DFT results

| Compound | Symmetry | Method | Remark | Calculated electronic band gap [eV] | experimental value |
|---|---|---|---|---|---|
| Ba29MoO32 | Cmmm, no. 65 | HSE06 | - | 3.05 | - |
| Ba4Sb2Te | Pbam, no. 55 | HSE06 | - | 0.66 | - |
| ZnGa2GeN4 | Pmn21 | HSE06 | - | 3.24 | ZnGa2GeN4 (alloy, P63mc): band gap = 3.02 eV |
| Pr7CoNi28Ru6 | P-6, no. 174 | r²SCAN | 4f levels left out | 0.00 | - |
| Cd2O(O2) | R-3m, no. 166 | HSE06 | - | 0.89 | - |
| Ca2Lu2Si2O9 | P21/c | HSE06 | - | 6.30 | - |
| KAgSe | P4/nmm, no. 129 | HSE06 | - | 1.43 | - |
| LaTiS3 | Pnma | HSE06 | - | 1.25 | - |